Calculated properties

GaKO2 in P63/mmc by DFT (PBEsol) => mean atomic volume 12.0 Å³ per atom; vs lab value: GaKO2 (Pbca): volume = 15.07 Å³/atom (diffraction)
Br6LiRu in R-3 by DFT (PBEsol) (remark: not the ground state; doubtful; without LO-TO splitting) => top zone-centre optical mode 266 cm⁻¹
Cd5MgTe6 in P3m1 by DFT (r2SCAN) (remark: without LO-TO splitting) => top zone-centre optical mode 262 cm⁻¹
MgPt3Ag2 in P-3m1 by PET-OMat-S (machine-learned potential) => min. optical phonon freq. at Γ (imag. as negative) 58.15 cm⁻¹
NO3Sr2Ta in Cmcm, -3.6% biaxial (010) strain at constant perpendicular cell length by DFT (PBEsol) (remark: doubtful) => static dielectric constant κ 53.6
BrFr4I5K2 in C2/m by DFT (PBEsol) => electron effective mass 0.31 m0
Cl4F2Rb2Si in C2/m by BEEF-vdW => mean atomic volume 26.6 Å³ per atom
CGaOY in R-3m, in the unit cell of YAlCO by hybrid DFT (HSE06) (remark: without LO-TO splitting) => top zone-centre optical mode 698 cm⁻¹